Simulation summary

## orthorhombic CsCNS (space group Pnma, #62), +1% equibiaxial strain in (001), other strain components zero
GGA-PBEsol results
calculated bandgap: 4.20 eV

## CdInGaO4 (space group Imma), -1.5% biaxial strain in the (100) plane
HSE06@PBE results
calculated bandgap: 2.48 eV

## triclinic Li2MnVF10 (space group P-1, #2)
PBE+U results
formation energy per atom: -2.93 eV atom⁻¹

## Pb2HfTiO6 (space group P4mm), +1.6% biaxial strain in the (110) plane
TPSS results
mh* (harmonic average over directions): 0.507 mₑ

## monoclinic Ge3Sn3Si2 (space group Cm, #8), at 1.5 GPa
GGA-PBE results
largest Sn–ligand distance in the first coordination shell: 2.864 Å
change in cell volume: -2.869 %

## rhombohedral GaAl3P3As (space group R3m, #160), ε_[0001] = +2.4%, uniaxial
LDA results
mh* (harmonic average over directions): 0.289 mₑ
E(ε) − E(0): 5.375 meV per atom
σ (uniaxial, tension positive): 3.539 GPa

## orthorhombic TiWVN3 (space group Imm2, #44)
PET-OMat-S (machine-learned potential) results
formation energy per atom: -0.93 eV atom⁻¹

## tetragonal Ba2SnO4 (space group I4/mmm, #139)
CHGNet 0.3.0 (machine-learned potential) results
volume: 17.1 Å³/atom
lab value: volume = 16.17 Å³/atom (diffraction)

## tetragonal La2ScAlO6 (space group I4/m, #87), +3% equibiaxial strain in (001), other strain components zero
GGA-PBE results
E(ε) − E(0): 22.68 meV per atom
average in-plane normal stress (+ tensile, − compressive): 9.114 GPa

## La3Mo2N3O4 (space group Immm)
PET-OMAD-S (machine-learned potential) results
bulk modulus: 174 GPa

## Zn4Se3Te (space group Cm), +3% uniaxial strain along [010]
GGA-PBE results
E(ε) − E(0): 4.469 meV per atom
σ (uniaxial, tension positive): 1.947 GPa

## Hf2TiNbN4 (space group Cmmm)
SevenNet-0 (machine-learned potential) results
volume: 11.1 Å³/atom

## orthorhombic WPO5 (space group Pnma, #62)
GGA-PBEsol results
remark: doubtful
electronic DOS in a window of about ±0.4 eV centered on the Fermi energy: 0.367 states/eV per atom

## trigonal Ge2ScGaTe5 (space group P3m1, #156)
GGA-PBEsol results
calculated bandgap: 0.00 eV

## Sr6N2BiAs (space group Fm-3m)
HSE06@PBE results
calculated Eg (direct): 1.309 eV

## cubic PbZrO3 (space group Pm-3m, #221), at 20 GPa
optB88-vdW results
calculated bandgap: 2.51 eV

## monoclinic WTi3Si4 (space group Pm, #6)
r²SCAN results
formation energy per atom: -0.59 eV atom⁻¹

## rhombohedral TaNb2N3 (space group R32, #155)
r²SCAN results
formation energy per atom: -1.37 eV atom⁻¹

## rhombohedral NiAu (space group R-3m, #166), -3% equibiaxial strain in (0001), other strain components zero
EAM (force field) results
E(ε) − E(0): 28.04 meV per atom
average in-plane normal stress (+ tensile, − compressive): -11.39 GPa

## full-Heusler Co2MnGa
LDA results
formation energy per atom: -0.20 eV atom⁻¹
lab value: formation enthalpy = -120 kJ/mol (powder, 298 K, high-temperature direct synthesis calorimetry)

## CuAu-ordered Ga2AsP (space group P-4m2, #115), lattice fixed to that of Al2AsP
GGA-PBE results
remark: doubtful
total (electronic + ionic) dielectric constant: 15.0

## TiCrSb2 (space group P-3m1)
PW91 results
remark: doubtful
volume: 21.6 Å³/atom

## trigonal Fe2Ni (space group P-3m1, #164), -1.2% biaxial strain parallel to (0001)
GGA-PBE results
electronic DOS in a window of about ±0.2 eV centered on the Fermi energy: 1.214 states/eV per atom
average Fermi velocity: 2.701 10⁵ m/s
electron spin polarization in an energy window around EF: -64.53 %
maximum atom-resolved spin moment: 2.514 μB
average in-plane normal stress (+ tensile, − compressive): -5.213 GPa

## cubic AuAlCr4S8 (space group F-43m, #216), without spin polarization
HSE results
calculated bandgap: 2.04 eV

## cubic TiN (space group Fm-3m, #225), lattice fixed to that of HfN
GGA-PBEsol results
remark: without LO-TO splitting
maximum zone-center phonon frequency (no LO-TO splitting): 318 cm⁻¹

## rhombohedral Cd2TiSnO6 (space group R3, #146), -1% biaxial strain parallel to (0001)
GGA-PBEsol results
calculated Eg (direct): 2.356 eV

## monoclinic Sb4S3Se3 (space group P21/m, #11), +1% equibiaxial strain in (001), other strain components zero
HSE results
calculated Eg (direct): 1.528 eV
lab value: Sb4S3Se3 (alloy, Pnma): band gap = 1.33 eV (nanostructure, optical absorption)

## tetragonal GeSi7 (space group P-4m2, #115)
r²SCAN results
calculated Eg (direct): 0.884 eV

## NbTi3Si2Ge2 (space group Pmmm), at 2.5 GPa
LDA results
electronic DOS in a window of about ±0.2 eV centered on the Fermi energy: 0.606 states/eV per atom

## rhombohedral InBPSb (space group R3m, #160), at 3 GPa
optB88-vdW results
Debye temperature from elastic constants: 343.2 K

## tetragonal TaVO5 (space group I4mm, #107)
GGA-PBE results
volume: 17.3 Å³/atom
lab value: TaVO5 (Pnma): volume = 16.19 Å³/atom (diffraction)

## tetragonal MgPbF6 (space group P4/mmm, #123)
GGA-PBE results
remark: doubtful
electronic DOS in a window of about ±0.2 eV centered on the Fermi energy: 0.374 states/eV per atom